Simulation summary

Calculations on ZnSi3 in P-6m2 with SCAN yield a cell volume per atom of 14 Å3/atom. With HISS, we obtain for La2Pd3 in Immm a cell volume per atom of 23 Å3/atom. Calculations on RbAu5 in P6/mmm with r2SCAN yield a cell volume per atom of 22 Å3/atom. Experimentally, RbAu5 (P6/mmm) has a volume of 21.29 Å³/atom (diffraction). With r2SCAN, we obtain for In2BiSb in P-4m2 a cell volume per atom of 37 Å3/atom.